1. trigonal Te: r2SCAN meta-GGA (remark: without LO-TO splitting) highest optical phonon frequency at Γ 143 1/cm [expt.: highest zone-centre phonon = 142 cm⁻¹ (Raman)]
2. Al5CoMoTi3 [P4mm]: PET-OMat-S (machine-learned potential) (remark: without LO-TO splitting) highest optical phonon frequency at Γ 348 1/cm
3. PdRb2O2 [Immm]: DFT-LDA (remark: without LO-TO splitting) highest optical phonon frequency at Γ 525 1/cm
4. Al5RhTi2 [C2/m]: HSE06 hybrid DFT (remark: without LO-TO splitting) highest optical phonon frequency at Γ 407 1/cm
5. BiSbSTe2 [Imm2]: SevenNet-l3i5 (machine-learned potential) (remark: without LO-TO splitting) highest optical phonon frequency at Γ 173 1/cm
6. VTlBa2O6 [R-3]: PET-OMAD-S (machine-learned potential) (remark: without LO-TO splitting) highest optical phonon frequency at Γ 726 1/cm
7. Pd2Ag7 [I4/mmm]: EAM (force field) (remark: without LO-TO splitting) highest optical phonon frequency at Γ 181 1/cm
8. CdIr2Nd [Pmma]: r2SCAN meta-GGA (remark: without LO-TO splitting) highest optical phonon frequency at Γ 186 1/cm
9. ordered Mg0.5Hg0.5S [Pmc2_1]: DFT (PBEsol) (remark: without LO-TO splitting) highest optical phonon frequency at Γ 348 1/cm
10. Zn2BaSi [R3m]: MACE-MPA-0 (machine-learned potential) (remark: without LO-TO splitting) highest optical phonon frequency at Γ 238 1/cm
11. CoRh2Nb [Ama2]: DFT (PBEsol) (remark: without LO-TO splitting) highest optical phonon frequency at Γ 268 1/cm
12. TiSHBr [R3m]: SevenNet-l3i5+D3(BJ) (machine-learned potential) (remark: without LO-TO splitting) highest optical phonon frequency at Γ 1657 1/cm
13. PbNbS3 [Pm-3m]: DFT (PBEsol) (remark: without LO-TO splitting) highest optical phonon frequency at Γ 393 1/cm
14. AgMnF6 [R-3]: SevenNet-l3i5 (machine-learned potential) (remark: without LO-TO splitting) highest optical phonon frequency at Γ 488 1/cm
15. C3H9Br2IS [C2/c], at 2 gigapascals: r2SCAN meta-GGA (remark: without LO-TO splitting) highest optical phonon frequency at Γ 3217 1/cm
16. C5H3Cl2HgI2As [C2/c]: MACE-MPA-0+D3(BJ) (machine-learned potential) (remark: without LO-TO splitting) highest optical phonon frequency at Γ 3087 1/cm